Simulation summary

AlPd3Sc2 in No. 164 was studied in GGA-PBEsol, where its volume per atom equals 16.3 Å3/atom.
A W_Mo center in Mo2NaRb3O8 in No. 164 (1 in 6) was studied in DD-PBE0, where its calculated largest gap near EF equals 8.107 eV and its calculated energy gap between occupied and unoccupied states equals 8.107 eV. Experiment gives undoped Mo2NaRb3O8 (P-3m1) an optical gap of 4.84 eV (UV-vis-NIR diffuse reflectance edge).
An Au_Ta center in C15 Cr2Ta (1 in 8) was studied in WC, where its density of states within about 0.4 eV of the Fermi energy equals 0.940 states/eV per atom.
Within DD-r²SCANH, a Rh_Ta center in Ta2O5 in No. 59 (12.5% Rh) is found to have a calculated largest gap near EF of 2.377 eV, a calculated energy gap between occupied and unoccupied states of 2.377 eV, a total spin magnetic moment of the cell of 2 Bohr magnetons and a largest local spin magnetic moment μ_spin of 0.875 Bohr magnetons. In experiments on undoped Ta2O5 (orthorhombic), the band gap is 4.1 eV.
Within r²SCAN, the (100) surface of RuN2 in Pnnm (4.1 Å film) is found to have an electron work function of 4.77 eV.
Within PET-OMat-S (machine-learned potential), In3Au12Sb in No. 42 is found to have a bulk modulus of 108 GPa.
Ga6Cu3La2 in No. 157 was studied in r²SCAN, where its a equals 7.626 Å and its unit cell dimension c equals 4.141 Å.
A Ga_B center (site 4 of 4) in Nb3TiB4 in No. 25 (1 in 16) was studied in DFT-LDA, where its density of states within about 0.4 eV of the Fermi energy equals 0.315 states/eV per atom.
Within vdW-DF-cx, Pt2Ni3Rh3Ag in No. 8 is found to have a total magnetic moment per atom of 0.42 μB per atom.
Within r²SCAN+D4, the (0001) surface of Bi2S3 in R-3c (6.2 Å film) is found to have an E_vac − E_CBM of 3.62 eV.
Within r²SCAN, the (100) surface of SrZnGa2Sn in Imm2 (6.7 Å film) (remark: doubtful) is found to have a density of states within about 0.2 eV of the Fermi energy of 0.477 states/eV per atom.
An atomically thin sheet of CoMnO4 in No. 12 (2 layers) was studied in HSE06+D3(BJ) (remark: doubtful: this k-mesh is coarse for a metal), where its IP equals 9.44 eV.
Within r²SCAN, AuRh2Y4 (10-11) in No. 166 (4.1 Å film) is found to have an electron work function of 2.36 eV.
Within GGA-PBEsol, Pd5Hf3 (110) in No. 123 (9.6 Å film) is found to have a density of states within about 0.2 eV of the Fermi energy of 0.618 states/eV per atom.
Within r²SCAN+rVV10, a neutral v_Fe center in SnFe3Hf2 in No. 194 (36-atom cell, from the pure elements) (remark: doubtful: it includes the strain energy of another functional's geometry) is found to have a ΔEf of 2.43 eV.
Within HSE, Bi3AsSe3 in No. 11 is found to have a calculated Eg (direct) of 0.906 eV.
Within HSE, a neutral v_Hf center (site 2 of 3) in W3Ti2Hf3C4 in No. 156 (48-atom cell, from the pure elements) (remark: doubtful: it includes the strain energy of another functional's geometry) is found to have a ΔEf of 4.45 eV.
The (100) surface of IrBiS in Pca21 (9.2 Å film) was studied in MVS, where its E_vac − E_CBM equals 4.42 eV.
An Al_Ga center in GaIr3Y2 in No. 166 (1 in 4) was studied in GGA-PBEsol, where its density of states within about 0.4 eV of the Fermi energy equals 0.636 states/eV per atom.
Within WC, a Cd_Pb center (6-fold site) in tetragonal Pb3O4 (1 in 12) (remark: doubtful: it includes the strain energy of another functional's geometry) is found to have a substitution energy E_sub of 1.77 eV.
Within LDA+U, a neutral Cu_Sr center in α-CuSr2B2O6 (44-atom cell) (remark: doubtful) is found to have a total spin magnetic moment of the cell of 1 Bohr magnetons and a largest local spin magnetic moment μ_spin of 0.613 Bohr magnetons.
The (101) surface of Nb3Si2 in P4/mbm (6.2 Å film) was studied in SevenNet-l3i5 (machine-learned potential), where its specific surface energy equals 2.58 J/m^2.
Zr4HfBN4 in No. 8 was studied in PET-MAD-S 1.6 (machine-learned potential), where its bulk modulus equals 220 GPa.
CoVSi in No. 186 was studied in r²SCAN-L, where its density of states within about 0.2 eV of the Fermi energy equals 0.299 states/eV per atom.
LaAgInGa in F-43m was studied in GGA-PBEsol, where its calculated energy gap between occupied and unoccupied states equals 0.000 eV.
Within r²SCAN, CuAg (100) in No. 129 (5.7 Å film) is found to have an electron work function of 4.24 eV.
A Mo_Ni center in Cu3Au-type Ni3Mn (16.7% Mo) was studied in optPBE-vdW (remark: doubtful: the average over energy may be far from the value at the Fermi level itself, and can even change the other way), where its density of states within about 0.4 eV of the Fermi energy equals 0.998 states/eV per atom and its spin polarisation in the vicinity of the Fermi level equals -11.00 %.
Within DFT-LDA, AlAu2Sr2 (100) in No. 43 (8.1 Å film) is found to have a calculated energy gap of 0.00 eV.
Within GGA-PBEsol, Zr3Co2Cu in P4/mmm (remark: without LO-TO splitting) is found to have a highest Γ-point phonon frequency of 212 1/cm.
A Ti_Cr center in CrTaB4 in No. 191 (1 in 4) was studied in PBEsol+DMFT, where its maximum long-time d-shell magnetic moment in the paramagnetic phase equals 0.956 Bohr magnetons and its maximum equal-time d-shell moment equals 2.118 Bohr magnetons.
The (10-10) surface of NiAuSn6 in R-3 (5.5 Å film) was studied in r²SCAN, where its average nearest-neighbor distance ⟨dNN⟩ equals 2.661 Å, its height difference between the highest and lowest nuclei in the film equals 4.788 Å and its minimum nearest-neighbour distance equals 2.531 Å.
Ru2Cr (100) in No. 12 (18.5 Å film) was studied in HSE, where its calculated energy gap equals 0.00 eV.